DFT results

At the r2SCAN+D4 level, Sb₂OSe₂ [C2/m] shows an atomic volume of 24.1 A^3/atom.
At the r²SCAN level, Ag8Ta7TeF48 [Amm2] shows an atomic volume of 14.8 A^3/atom.
At the r²SCAN level, the scandium gallium nitride Sc₇GaN₇ [P3m1] shows an atomic volume of 11.9 A^3/atom.
At the r²SCAN level, the lithium nickel germanide LiNiGe [P6₃/mmc] shows an atomic volume of 12.5 A^3/atom.
According to r²SCAN, Pd₆CuSn₂ intermetallic [P4₂/mnm] has an atomic volume of 15.6 A^3/atom.
According to HSE06, Sc2TiO5 [Cmcm] has an atomic volume of 12.4 A^3/atom.
According to r²SCAN, Ta₆B₄C₅ [C2/m] (NSP calculation) has an atomic volume of 10.2 A^3/atom.
At the r2SCAN+rVV10 level, LaTh₂SbTe₂ [P3̄m1] shows an atomic volume of 32.3 A^3/atom.
At the r²SCAN level, BaZnO₂ (barium zincate) [I4̄2d] shows an atomic volume of 15.7 A^3/atom. As measured, BaZnO2 (P3121) has a volume of 17.00 Å³/atom (diffraction).
According to r²SCAN, AgMg6AlSn8(BO3)16 [R-3] has an atomic volume of 9.7 A^3/atom.
At the r²SCAN level, ScHfZrAl intermetallic [Pmmm] shows an atomic volume of 20.6 A^3/atom.
At the r²SCAN level, BaYPt₄ intermetallic [F4̄3m] shows an atomic volume of 19.9 A^3/atom.